At the DD-r2SCANH with spin-orbit coupling level, monoclinic RbAg3Te2 (#12) shows a computed band gap of 1.12 eV. At the hybrid DFT (HSE06) level, rhombohedral In3GaO6 (#146) shows a computed band gap of 3.08 eV. At the hybrid DFT (HSE06) level, cubic CaGeF6 (#225) shows a computed band gap of 8.79 eV. At the HSE06+D3 level, defect chalcopyrite cadmium indium telluride (#82) shows a computed band gap of 1.72 eV. When it is measured, the band gap is 1.27 eV (optical absorption). At the hybrid DFT (HSE06) level, orthorhombic KCuHfS3 (#63) shows a computed band gap of 1.64 eV. When it is measured, the band gap is 1.7 eV (powder, diffuse reflectance). At the DFT (r2SCAN) level, cubic Sc6Ga2N (#225) shows a computed band gap of 0.00 eV. According to hybrid DFT (HSE06), ferroelectric perovskite cadmium titanium oxide (#33) has a computed band gap of 4.03 eV. As measured, CdTiO3 (phase not stated) has a band gap of 2.8 eV. At the hybrid DFT (HSE06) level, rhombohedral As8Te3 (#166) shows a computed band gap of 0.00 eV. According to GW (G0W0@r2SCAN), rhombohedral CaNiF6 (#148) has a computed band gap of 5.39 eV. At the TASK level, monoclinic HfSi2O6 (#15) shows a computed band gap of 7.11 eV. At the DD-r2SCANH with spin-orbit coupling level, cubic silver niobium oxide (#221) shows a computed band gap of 2.93 eV. As measured, AgNbO3 (perovskite) has a band gap of 2.8 eV. According to DFT (r2SCAN), tetragonal AgAl5Se8 (#111) has a computed band gap of 1.80 eV. According to hybrid DFT (HSE06), tetragonal RbLa2Ag3Te8 (#99) has a computed band gap of 0.00 eV. According to hybrid DFT (HSE06), monoclinic TbMoO4F (#14) (remark: 4f levels left out) has a computed band gap of 5.44 eV. At the hybrid DFT (HSE06) level, rhombohedral V3MoO6 (#146) shows a computed band gap of 1.52 eV. According to hybrid DFT (HSE06), orthorhombic CsDy2Cl7 (#62) (remark: 4f levels left out) has a computed band gap of 5.85 eV.